DFT results

Mg$_2$Au$_3$Bi(110) surface (P4/mmm), film 9.4 angstroms in thickness by HSE12s (remark: doubtful) -> density of states within about 0.2 eV of the Fermi level 0.273 states/eV per atom
AgCrTe2 (R-3m), (11-20) surface, 3.9 Å film by r²SCAN+SOC -> work function 5.24 eV
Mg$_3$Ir$_2$PdIn$_3$ (P$\bar{6}$2m) by DFT (PBEsol) -> elastic constant C33 136.7 GPa, elastic constant C44 43.48 GPa, Poisson's ratio (Hill average) 0.323, longitudinal speed of sound in a polycrystal 4.251 km/s, transverse speed of sound in a polycrystal 2.174 km/s, elastic Debye temperature 278.3 K
Fe$_4$CoAl, (110)-oriented slab, ≈8-Å-thick layer by r2SCAN meta-GGA -> work function 4.81 eV
RuNi$_2$Cu$_2$(0001) surface (R$\bar{3}$m), film 10.2 angstroms in thickness by HSE06 hybrid DFT -> work function 4.29 eV
ZrSe$_2$ (P$\bar{6}$m2), two-dimensional (2D) nanosheet, 2-layer by rev-vdW-DF2 (remark: doubtful: the result may have an error that comes from the set-up or the analysis) -> ionization energy 5.65 eV; vs experimental value: ZrSe2 (P-3m1): ionisation energy = 6.12 eV (single crystal, (001) face, photoemission)
LaYAsSb(11$\bar{2}$0) surface (R3m), film 10.8 angstroms in thickness by AM05 (remark: doubtful: it includes the strain energy of another functional's geometry) -> surface energy 1.17 J/m2
Ni$_6$TiSiGe$_3$ (P$\bar{6}$m2) by LAK -> density of states within about 0.4 eV of the Fermi level 0.556 states/eV per atom
SrZn11 (I41/amd), Au substituting for Zn (site 1 of 3), 1 in 22 by DFT (PBEsol) -> substitution energy -0.65 eV
InSnI$_3$ (Cmcm) by HSE06 hybrid DFT -> calculated widest gap near the Fermi level 2.122 eV, calculated gap between filled and empty levels 2.122 eV
Ag$_2$TlInS$_4$ (I$\bar{4}$) by DFT (PBEsol) -> transverse speed of sound in a polycrystal 1.643 km/s, elastic Debye temperature 190.5 K
MoWVSe6 (Cm) by r²SCAN+D3(BJ) -> mean distance from Mo to its 6 nearest neighbours 2.532 Å, mean distance from W to its 6 nearest neighbours 2.526 Å